First-principles data

| formula | space group | system | theory | remark | result | measured |
|---|---|---|---|---|---|---|
| Ru(cyclo[C(CHCH3)CHCHCHCH])(dmpd) adsorbed on Ru(10-11) | - | dmpd: 2,4-dimethylpentadienyl | rev-vdW-DF2 | close to its periodic image, so may depend on the cell's size; some starts fell apart, so it may be short-lived | minimum Ru-Ru bond length between adsorbate and surface 2.49 Å; minimum adsorbate–surface C–Ru distance 2.17 Å; length of the longest Ru-C bond within the adsorbed species 2.16 Å; longest carbon-carbon bond length in the adsorbate 1.54 Å | - |
| ZnO (zinc oxide) | - | As_Zn, charge +1, atom: Zn with 4 O at 1.94 to 2.12 Å, 3.2 Å from the defect | DFT (r2SCAN) | - | ground-state Bader charge of Zn 1.27 e; change in Zn Bader charge relative to the perfect crystal 0.00 e | - |
| the gas-phase ion-pair formation e⁻ + SiMe3(OiPr) → SiMe3⁺ + OiPr⁻ + e⁻ | - | - | ωB97M-V//ωB97X-D3(BJ) | not checked against measurements | thermochemical onset at 0 K 9.49 eV | - |
| amorphous indium gallium oxide with an atomic In:Ga ratio of 1:5 | - | O atom (bonded to 1 In and 2 Ga; 2.68 Å from the defect) at an O vacancy holding one H (charge +1; as H on metal; the missing O was bonded to 3 Ga; nearest metals Ga at 1.8 Å, Ga at 2.2 Å, Ga at 2.3 Å, Ga at 2.8 Å and Ga at 3.4 Å) | DFT (r2SCAN) | not checked against measurements; a learned potential made the glass; without the cell's charged background, about 0.2 eV higher per unit of positive charge; with the core hole its sign may differ | O 1s XPS binding energy shift (initial-state approximation) referenced to the mean of all O sites in the defect-free film 0.01 eV; O 1s binding energy shift without final-state effects, relative to the same atom in the absence of the defect 0.12 eV | - |
| near-interfacial oxygen vacancy in the Al2O3/Al0.25Ga0.75N(0001) system | - | a-Al2O3/Al0.25Ga0.75N(0001) Ga-face, interface 1, 2.7 Å into the a-Al2O3, site bonded to 4 Al, E_F = E_VBM(Al0.25Ga0.75N), O2 molecule reference | DFT (r2SCAN) | one site in one model; not converged with the cell's size; a lower structure may be missing; not checked against measurements | defect formation energy E_f for q = +2 0.20 eV | - |
| InGaZnO4 quenched into the amorphous state at 270 K ps⁻¹ | - | 24 In atoms, pristine, quenched model 3 | LAK on r²SCAN geometries | such values missed their lab check, which had only other elements; a learned potential made the glass | absolute indium-115 quadrupolar coupling C_Q averaged over all indium atoms 219 MHz; average absolute ¹¹⁵In NQCC (C_Q) across the 12 sites bonded to 5 O atoms 245 MHz; average absolute ¹¹⁵In NQCC (C_Q) across the 12 sites bonded to 6 O atoms 193 MHz | - |
| gas-phase reaction Si(allyl)F3 → SiF3 + allyl | - | - | r²SCAN-D4//PBE0-D3(BJ) | not checked against measurements | bond dissociation enthalpy at 298 K 314.2 kJ mol⁻¹ | - |
| a free-standing (101) film of 6 cation layers cut from tetragonal (P42/nmc) HfO2 | - | indexed on a 3.6 × 3.6 × 5.2 Å cell, bare, doped with 1 Ta for Hf and 1 N for O per 45 Å² cell, dopants in the second cation layer | one-shot HSE06 on r²SCAN+rVV10 orbitals and geometries | not checked against measurements; includes the doped film's leaving its phase; the k-mesh can miss a band edge | ionization potential (IP) at the face nearest the dopants 5.39 eV; E_vac − E_VBM at the far surface 7.99 eV; depth of the conduction band minimum below the vacuum level of the face near the dopants 1.95 eV; electron affinity (EA) at the face farther from the dopants 4.55 eV; computed electronic band gap (counting any surface states) 3.4 eV | - |
| a-Al2O3 slab with 7.2 surface OH per nm² | - | dicarbonyl(methylcyclopentadienyl)(nitrosyl)molybdenum adsorbed on a full inhibitor layer of aniline (bound by aniline + OH* → C6H6N* + H2O; 4.5 per nm²), 1.11 nm² periodic slab, gas held at 10 Pa | transition-state theory on ωB97M-V//r²SCAN+rVV10 | not checked against measurements; one patch of a glass that a learned potential made; the slab has a lower form; with estimated vibrations | lg θ_eq for molecular adsorption at 250 °C, with no reactions considered -8.3 | - |
| GeH4/fluorinated m-ZrO2(-111) (18.0 F nm⁻²) | - | coverage 0.75 × 10¹⁴ cm⁻², molecular state | r²SCAN+rVV10 | not checked against measurements; the surface is metastable, as it has a lower form | adsorption energy E_ads (negative = exothermic) -0.31 eV | - |
| bare Pnma-NiSi(010) (shortest cell edge along b) | - | C atom (bonded to 3 H and N; one of 4 alike) of intact adsorbed SiH2(NMe2)2, θ = 0.89 nm⁻² | r²SCAN on r²SCAN+rVV10 geometries | the thin slab distorts; the surface is metastable, as it has a lower form; the hole is probably overscreened in this small cell; a charge-transfer final state, so the main line may lie higher | Bader charge on C in the core-hole state, including the charge of the hole -0.79 e; extra electrons in the adsorbate's Bader volumes with the core hole relative to the ground state (overestimate of charge transfer) 0.55 | - |
| an O vacancy with added H near the interface of amorphous Al2O3 on amorphous In3GaZn2O8 | - | 5.2 Å into the amorphous Al2O3 from interface 1 | hybrid DFT (HSE06) | one site in one model | net magnetic moment (spin only) in charge state +1 0.00 Bohr magnetons; shortest bond length of the H atom, to Al, charge state +1 1.699 Å; partial charge of the hydrogen atom from intrinsic atomic orbitals, charge state +1 -0.25 e | - |
| Si0.5Ge0.5(100)-(2×1), with one H on each dimer atom | - | etch step (*Ge)2(*SiH)GeH + HF(g) → (*Ge)2GeHF + *SiH2 (HF breaking the Ge-Si dimer bond), 1.22 nm² cell | transition-state theory on r²SCAN+rVV10 | this method missed its lab check on barriers; one random arrangement of the alloy | log10 of the pseudo-first-order rate constant in s⁻¹ per free site, from the gas at 1 Torr and 25 °C -18.9; log10 of the pseudo-first-order rate constant in s⁻¹ per free site, from the gas at 1 Torr and 250 °C -9.3; log10 of the pseudo-first-order rate constant in s⁻¹ per free site, from the gas at 1 Torr and 600 °C -4.1; log10 of the first-order rate constant in s⁻¹ for reaction of the adsorbed reactant at 25 °C -12.5 | - |
| AlN (aluminum nitride) | - | directionally averaged | PBEsol (partly with r²SCAN force constants) + Boltzmann transport (3- and 4-phonon and isotope scattering) | only informally compared with measurements | κ_lat(200 K) 658 W/mK; κ_lat(300 K) 313 W/mK; κ_lat(400 K) 203 W/mK; κ_lat(600 K) 119 W/mK | thermal conductivity 285 W/(m K) (295 K) |
| reaction SnF(NH2)(g) + e⁻ → Sn(NH2)(g) + F⁻(g) | - | - | CCSD(T)//ωB97X-D3(BJ) | not checked against measurements | thermochemical onset at 0 K 1.91 eV | - |
| Zr3Al2 | P42/mnm | - | RPBE//rev-vdW-DF2 | not checked against measurements | ΔG_f(200 °C), harmonic approximation -0.387 eV atom⁻¹; ΔG_f(300 °C), harmonic approximation -0.384 eV atom⁻¹; ΔG_f(400 °C), harmonic approximation -0.381 eV atom⁻¹ | - |